Calculations on L12 Pt3Fe [Pm-3m] with PBEsol (remark: not the ground state) yield a near-Fermi-level density of states (DOS, window half-width ≈ 0.2 eV) of 1.173 states/eV per atom, a spin polarization near EF of -37.38 %, a shear modulus (VRH average) of 92.92 GPa, a Young's modulus (Voigt–Reuss–Hill average) of 248.7 GPa, an elastic stiffness constant C12 of 211.7 GPa and an elastic stiffness constant C44 of 115.6 GPa.
Calculations on SnPbGe2 [Pmn21, no. 31] (-2% (001) biaxial strain) with LAK yield a near-Fermi-level density of states (DOS, window half-width ≈ 0.2 eV) of 0.054 states/eV per atom.
Calculations on HfMoS2Te2 [P3m1, no. 156] (-0.8% (0001) biaxial strain) with rev-vdW-DF2 yield a near-Fermi-level density of states (DOS, window half-width ≈ 0.2 eV) of 0.430 states/eV per atom, an E(ε) − E(0) of 1.417 meV/atom and an avg. in-plane stress (+ = tension) of -1.066 GPa.
Calculations on CsAgF3 perovskite [I4/mcm] with PBE yield a near-Fermi-level density of states (DOS, window half-width ≈ 0.2 eV) of 0.220 states/eV per atom.
With AM05, we obtain for LaHgAl3 [I4mm, no. 107] (remark: doubtful) a near-Fermi-level density of states (DOS, window half-width ≈ 0.2 eV) of 0.378 states/eV per atom.
With PBE, we obtain for cubic Laves phase MgZn2 a near-Fermi-level density of states (DOS, window half-width ≈ 0.2 eV) of 0.247 states/eV per atom.
With PBE, we obtain for Sn3SiGe4 [R3, no. 146] (+1% (0001) biaxial strain) a near-Fermi-level density of states (DOS, window half-width ≈ 0.2 eV) of 0.368 states/eV per atom, an E(ε) − E(0) of 0.959 meV/atom and an avg. in-plane stress (+ = tension) of 0.687 GPa.
Calculations on In5NAs4 [R3m, no. 160] (sheared by +2.25% between the [0001] and [1-100] axes) with r2SCAN yield a near-Fermi-level density of states (DOS, window half-width ≈ 0.2 eV) of 0.070 states/eV per atom, an E(ε) − E(0) of 0.982 meV/atom and a shearing stress of 0.541 GPa.
With PBEsol, we obtain for awaruite (Ni3Fe) a near-Fermi-level density of states (DOS, window half-width ≈ 0.2 eV) of 0.757 states/eV per atom, an average electron speed at the Fermi level of 2.875 10⁵ m/s, a spin polarization near EF of -58.88 %, a maximum atom-resolved spin moment of 2.828 μ_B, a Drude ħω_p (rms average over x, y and z) of 5.903 eV and a directionally averaged resistivity–mean free path product of 8.385 10⁻¹⁶ Ω m². When it is measured, the ordered moment is 3 μB (for Fe, ordered alloy, approximate value, neutron scattering).
With r2SCAN, we obtain for La2RuAlO6 [Fm-3m, no. 225] a near-Fermi-level density of states (DOS, window half-width ≈ 0.2 eV) of 0.465 states/eV per atom.
Calculations on MgSnH3 [Cmcm, no. 63] with LAK yield a near-Fermi-level density of states (DOS, window half-width ≈ 0.2 eV) of 0.132 states/eV per atom.
Calculations on Na2AgSbO4 [P-6m2] with PBE yield a near-Fermi-level density of states (DOS, window half-width ≈ 0.2 eV) of 0.232 states/eV per atom.
With PBE, we obtain for Ni6SnGeSi [P-6, no. 174] (lattice fixed to that of Pt6SnGeSi) a near-Fermi-level density of states (DOS, window half-width ≈ 0.2 eV) of 0.475 states/eV per atom.
Calculations on ZrWS4 [P-6m2, no. 187] with PBE (remark: doubtful) yield a near-Fermi-level density of states (DOS, window half-width ≈ 0.2 eV) of 0.197 states/eV per atom.
Calculations on RbLaSi4 [Pmmm] with PBE yield a near-Fermi-level density of states (DOS, window half-width ≈ 0.2 eV) of 0.305 states/eV per atom.
Calculations on Mo2CoNi2 [I4mm] with r2SCAN yield a near-Fermi-level density of states (DOS, window half-width ≈ 0.2 eV) of 0.810 states/eV per atom, a spin polarization near EF of -39.31 % and a maximum atom-resolved spin moment of 1.540 μ_B.
Calculations on NiAs-type palladium antimonide (+3% (10-10) biaxial strain) with PBE yield a near-Fermi-level density of states (DOS, window half-width ≈ 0.2 eV) of 0.466 states/eV per atom and an avg. in-plane stress (+ = tension) of 3.088 GPa.
With optB88-vdW, we obtain for GaBAsSb [R3m, no. 160] a near-Fermi-level density of states (DOS, window half-width ≈ 0.2 eV) of 0.407 states/eV per atom.
With r2SCAN, we obtain for PbSrTa2O6 [P4/mmm, no. 123] (-0.75% (110) biaxial strain) a near-Fermi-level density of states (DOS, window half-width ≈ 0.2 eV) of 0.363 states/eV per atom, an E(ε) − E(0) of 1.221 meV/atom and an avg. in-plane stress (+ = tension) of -1.953 GPa.
Calculations on Mo2IrCo [P3m1, no. 156] (+1% (0001) biaxial strain) with PBEsol yield a near-Fermi-level density of states (DOS, window half-width ≈ 0.2 eV) of 1.002 states/eV per atom, an average electron speed at the Fermi level of 3.385 10⁵ m/s, a spin polarization near EF of -18.74 %, a maximum atom-resolved spin moment of 0.728 μ_B, an E(ε) − E(0) of 4.552 meV/atom and an avg. in-plane stress (+ = tension) of 5.321 GPa.
With rSCAN, we obtain for HfZr2Al [Fm-3m, no. 225] a near-Fermi-level density of states (DOS, window half-width ≈ 0.2 eV) of 1.374 states/eV per atom and an average electron speed at the Fermi level of 2.541 10⁵ m/s.
Calculations on ZrNbCN [P4/mmm] (+0.5% biaxial strain in the (001) plane) with r2SCAN+rVV10 yield a near-Fermi-level density of states (DOS, window half-width ≈ 0.2 eV) of 0.351 states/eV per atom and an average electron speed at the Fermi level of 8.120 10⁵ m/s.
Calculations on Ni4GeSi3 [R3, no. 146] (+0.5% (0001) biaxial strain) with r2SCAN yield a near-Fermi-level density of states (DOS, window half-width ≈ 0.2 eV) of 0.315 states/eV per atom, an E(ε) − E(0) of 0.473 meV/atom and an avg. in-plane stress (+ = tension) of 1.331 GPa.
With PW91, we obtain for Sr2GaAl2Ge [Pmm2] (+1.5% biaxial strain in the (100) plane, other dimensions held) a near-Fermi-level density of states (DOS, window half-width ≈ 0.2 eV) of 0.336 states/eV per atom.
With r2SCAN, we obtain for CuZn [Pm-3m, no. 221] (lattice fixed to that of AgZn) a near-Fermi-level density of states (DOS, window half-width ≈ 0.2 eV) of 0.269 states/eV per atom and an average electron speed at the Fermi level of 13.63 10⁵ m/s.
With PW91, we obtain for BiSn [Fm-3m, no. 225] (remark: doubtful: the k-mesh, or the interpolation on it, may be too coarse) a near-Fermi-level density of states (DOS, window half-width ≈ 0.2 eV) of 0.617 states/eV per atom and an average electron speed at the Fermi level of 12.61 10⁵ m/s.
With optB88-vdW, we obtain for GeSc2Te4 [R3m, no. 160] a near-Fermi-level density of states (DOS, window half-width ≈ 0.2 eV) of 0.176 states/eV per atom.
Calculations on Mg2PtZn [P4/mmm] with PBE yield a near-Fermi-level density of states (DOS, window half-width ≈ 0.2 eV) of 0.285 states/eV per atom.
Calculations on SiSn [P63/mmc, no. 194] with PBEsol yield a near-Fermi-level density of states (DOS, window half-width ≈ 0.2 eV) of 0.502 states/eV per atom.
Calculations on Hf3N2 [R3m, no. 160] (-0.75% (0001) biaxial strain) with PBE yield a near-Fermi-level density of states (DOS, window half-width ≈ 0.2 eV) of 0.560 states/eV per atom, an E(ε) − E(0) of 1.848 meV/atom and an avg. in-plane stress (+ = tension) of -2.926 GPa.
Calculations on Ga4Sn3Si [I-42m, no. 121] with RPBE (remark: doubtful) yield a near-Fermi-level density of states (DOS, window half-width ≈ 0.2 eV) of 0.422 states/eV per atom.
Calculations on L10 iron palladium with PBEsol yield a near-Fermi-level density of states (DOS, window half-width ≈ 0.2 eV) of 0.635 states/eV per atom, an average electron speed at the Fermi level of 4.758 10⁵ m/s, a spin polarization near EF of -56.69 % and a maximum atom-resolved spin moment of 2.866 μ_B. Measurements on it find an ordered moment of 3.01 μB (for Fe, extrapolated from room temperature to 0 K, by neutron diffraction).